DFT results

[MACE-MPA-0 (machine-learned potential)] Co3PdGeSi3 [R3], -1.2% uniaxial strain along [0001]: atomic volume = 11.9 Å³ per atom
[r²SCAN] Pd2Si4TaTi [Pm], at 5 GPa: atomic volume = 14.6 Å³ per atom
[PET-OMat-S (machine-learned potential)] Al2CoNi [P2_1], [100] axis strained uniaxially by -1%: atomic volume = 12.1 Å³ per atom
[LAK] N5NbTi2Zr2 [Immm], at 16 GPa: atomic volume = 10.6 Å³ per atom
[r²SCAN] GaGeInO4 [R3m]: atomic volume = 13.2 Å³ per atom
[RPBE] Cd2PbS3 [P1] (remark: doubtful: the cells may differ in a second way, such as a distortion that only some of them made, so their differences needn't come from the stated change): atomic volume = 27.4 Å³ per atom
[PET-MAD-S 1.6 (machine-learned potential)] WTiO4 [Cmmm], +2% uniaxial strain along [010]: atomic volume = 10.9 Å³ per atom
[GGA-PBE] O5Ta2 [Cmmm], [100] axis strained uniaxially by -3%: atomic volume = 14.0 Å³ per atom [lab value: unstrained O5Ta2 (Pmmm): volume = 12.73 Å³/atom (diffraction)]
[GGA-PBE] SnGeSi6 [P-42m]: atomic volume = 22.5 Å³ per atom
[GGA-PBEsol] BaGa2HfO6 [I-42m]: atomic volume = 11.4 Å³ per atom
[GGA-PBE] ScAlN2 [P4/mmm]: atomic volume = 10.2 Å³ per atom
[GGA-PBE] galena (PbS), (001)-plane biaxial strain: +0.5%: atomic volume = 27.4 Å³ per atom [lab value: unstrained PbS (Fm-3m): volume = 26.06 Å³/atom (250 K, diffraction)]